Computed values

DFT (LDA) gives MgLaIrGe2 (space group I-4m2) a V/N of 18.7 A^3/atom.

DFT-PBEsol predicts that tetragonal BeMgSe₂ (space group I4̄2d) has a V/N of 21.0 A^3/atom.

PET-OMat-S+D3(BJ) (machine-learned potential) gives cubic LiTiRuAs (space group F4̄3m) a V/N of 13.2 A^3/atom.

DFT-PBEsol predicts that PbSnSeTe (space group P2/m) has a V/N of 29.7 A^3/atom.

hybrid DFT (HSE06) gives monoclinic TaIr₂ (space group P2/m) a V/N of 15.1 A^3/atom.

SCAN+rVV10 predicts that rhombohedral SrLa₂SnO₆ (space group R3) has a V/N of 15.5 A^3/atom.

DFT-PBEsol gives monoclinic InAl₂GaAsBi₃ (space group Pm) a V/N of 30.8 A^3/atom.

MACE-MPA-0 (machine-learned potential) gives rhombohedral MgZnTiSnO₆ (space group R3) a V/N of 11.3 A^3/atom.

DFT (LDA) predicts that hexagonal Pd₂B (space group P6₃/mmc) has a V/N of 11.9 A^3/atom. As measured, Pd2B (Pnnm) has a volume of 12.47 Å³/atom (diffraction).

r2SCAN+D4 predicts that monoclinic InAl₃AsSb₃ (space group Cm) has a V/N of 28.7 A^3/atom.

MACE-MPA-0 (machine-learned potential) predicts that tetragonal TaRu₂In (space group P4/mmm) has a V/N of 16.4 A^3/atom.

DFT (r2SCAN) predicts that NbMoAl6 (space group P4/mmm) has a V/N of 15.3 A^3/atom.